When ordered PbZr0.5Ti0.5O3 (I4/m) is calculated with PBE+U, the hole effective mass (harmonic mean over directions) is 0.728 mₑ.
We ran PBEsol on ordered YRe2Si0.5Ge0.5C (Amm2) (-1.2% (001) biaxial strain) and found that its atomic volume is 15.3 Å^3/atom.
When ordered Sn0.5Si0.5O2 (P321) is calculated with rigid-ion Morse (force field), the minimum optical phonon frequency ω_min at the Γ point (imaginary modes negative) is -49.37 cm⁻¹.
When CdFeMg2O4 (P4/mmm) is calculated with revTPSS (remark: doubtful: it includes the strain energy of another functional's geometry), the formation enthalpy is -1.23 eV per atom.
When cubic Laves phase Au2Na (under 2.5 GPa pressure) is calculated with MACE-MPA-0 (machine-learned potential), the isotropic shear modulus μ (Hill approximation) is 26.23 GPa, the E_Hill is 70.10 GPa, the elastic stiffness constant C11 is 95.21 GPa, the elastic stiffness constant C12 is 59.50 GPa, the elastic stiffness constant C44 is 33.94 GPa and the Poisson's ratio νH in the Hill approximation is 0.336.
As measured, NiSb (P63/mmc) has a volume of 17.22 Å³/atom (diffraction). We ran AM05 on breithauptite (nickel antimonide) and found that its atomic volume is 17.0 Å^3/atom.
When cesium silver bismuth bromide (Cs2AgBiBr6) (P4/mmm) (P4/mmm chemical order, 33% hetero-pairs) is calculated with PBE, the ΔE relative to the Fm-3m configuration is 52.44 meV per atom.
When Al4As3Sb (R3m) (at 4 GPa) is calculated with PBEsol, the hole effective mass (harmonic mean over directions) is 0.258 mₑ.
When PbPt6Sb (P4/mmm) (+0.75% uniaxial strain parallel to [110]) is calculated with PET-OMat-S (machine-learned potential), the atomic volume is 17.4 Å^3/atom.
When ordered In0.75Al0.25Sb (Cm) is calculated with PET-OMat-S+D3(BJ) (machine-learned potential), the atomic volume is 33.4 Å^3/atom.
We ran PBE+rVV10L on PtS4Ti (P2/m) (under 4.5 GPa pressure) and found that its atomic volume is 17.4 Å^3/atom.
When ordered Hf0.6Zr0.4N (Immm) (-4.5% uniaxial strain parallel to [010]) is calculated with PBEsol, the cell length a is 3.220 Å, the cell parameter along the b axis is 4.313 Å, the length of lattice vector c is 16.11 Å, the mass per unit volume is 11.70 g/cm3, the avg. NN distance rNN is 2.157 Å and the minimum first-shell distance around Hf is 2.157 Å.
When ordered SnS0.5Se1.5 (P-3m1) (P-3m1 chemical order, 12% hetero-pairs) is calculated with r2SCAN+D3(BJ), the mass per unit volume is 5.512 g/cm3, the avg. NN distance rNN is 2.670 Å, the cell length a is 3.785 Å and the length of lattice vector c is 24.60 Å.
When ordered Sn2Al0.5In0.5N (P-6m2) is calculated with r²SCAN, the electronic DOS in a window of about ±0.2 eV centered on the Fermi energy is 0.314 states/eV per atom.
Experimentally, Al8Cr4Y (I4/mmm) has a = 8.94, c = 5.12 Å (CeMn4Al8 type). When Al8Cr4Y (I4/mmm) is calculated with PBE, the cell length a is 8.929 Å and the length of lattice vector c is 5.054 Å.
We ran PBEsol on AlCNb2 MAX phase (+0.8% (11-20) biaxial strain) and found that its atomic volume is 14.5 Å^3/atom.